Computed values

crystal	space group	case	method	remark	result	experiment
ZrHfSi2O8	C2/m	-	WC	doubtful: it includes the strain energy of another functional's geometry	enthalpy of formation -3.1 eV per atom	-
1T-hafnium(IV) sulfide	P-3m1	(0001) in-plane biaxial strain of -1.2%	LDA	-	cell volume per atom 20 Å^3/atom	-
Ta6CN5	P2/m	at a pressure of 6 GPa	PBE	-	cell volume per atom 11 Å^3/atom	-
Bi2Sb2SeTe5	-	two-dimensional structure	RPBE	-	electron affinity (EA) 4.3 eV	-
TiSiC2	P63mc	on the lattice of HfSiC2	PBEsol	-	elastic stiffness constant C33 196.0 GPa; elastic stiffness constant C44 58.41 GPa	-
Pb2SSe	R-3m	-	PBEsol	-	volumetric mass density 8.074 g/cm3; average nearest-neighbor distance ⟨dNN⟩ 2.981 Å; unit cell dimension a 4.244 Å; lattice parameter c 20.78 Å; average distance from the Pb site to its 6 nearest neighbors 3.001 Å	-
B2NSb	P-6m2	-	rev-vdW-DF2	-	enthalpy of formation 1.6 eV per atom	-
GeSSe	-	two-dimensional structure, isotropic in-plane strain of +1.5%	PBE	-	min. optical phonon freq. at Γ (imag. as negative) 127.5 cm^-1	-
GeBi3SbTe7	P3m1	-	rev-vdW-DF2	-	unit cell dimension a 4.367 Å; lattice parameter c 23.84 Å; volumetric mass density 7.231 g/cm3; average nearest-neighbor distance ⟨dNN⟩ 3.069 Å	-
Al2AsSb	Pmn2_1	-	RPBE	-	average electron effective mass 0.36 m_e	-
Na2BaNBr	P4/mmm	+2% biaxial strain in the (110) plane	PBEsol	-	unit cell dimension a 4.814 Å; lattice parameter c 5.496 Å; volumetric mass density 3.615 g/cm3; average nearest-neighbor distance ⟨dNN⟩ 2.665 Å; shortest Ba–neighbor distance in the first coordination shell 2.748 Å; distance from Ba to its farthest first-shell neighbor 2.748 Å	-
In2SbCl	R-3m	at 2 GPa	PBEsol	-	ΔV/V0 -5.604 %	-
CdMnTi2O6	R3	-0.75% biaxial strain in the (0001) plane	PBE	-	cell volume per atom 11 Å^3/atom	-
MnKH3	Pm-3m	FM spin arrangement	LDA	-	largest local spin magnetic moment μ_spin 3.439 Bohr magnetons	-
wurtzite indium monophosphide	-	(0001) in-plane biaxial strain of -1%	GW (G₀W₀@PBE)	-	theoretical band gap Eg 1.4 eV	InP (P63mc): band gap = 1.42 eV (nanostructure, 300 K, photoluminescence)
Zr3Hf2O10	R-3m	-	PBE	-	orientationally averaged effective hole mass (harmonic average) 0.728 m_e	-